Volume: theory against experiment

Ag3Co(NH3)2(CN)6 (C2/c). Calculations give 13.84 Å³/atom with r2SCAN+rVV10. In the lab it is 14.94 Å³/atom (diffraction).

angelellite (Fe4O3(AsO4)2). Calculations give 11.13 Å³/atom with r2SCAN, 11.09 Å³/atom with r2SCANh and 11.24 Å³/atom with r2SCAN+U. In the lab it is 11.08 Å³/atom (diffraction).

C3H7N11O2 (Cc). Calculations give 9.08 Å³/atom with r2SCAN+rVV10. In the lab it is 9.58 Å³/atom (296 K, diffraction).

HCl (Cmc21). Calculations give 19.8 Å³/atom with r2SCAN, 18 Å³/atom with r2SCAN+rVV10, 18.76 Å³/atom with rev-vdW-DF2, 18.33 Å³/atom with PET-MAD-S 1.6+D3(BJ) (machine-learned potential) and 18.81 Å³/atom with r2SCAN+D4. In the lab it is 19.77 Å³/atom (diffraction).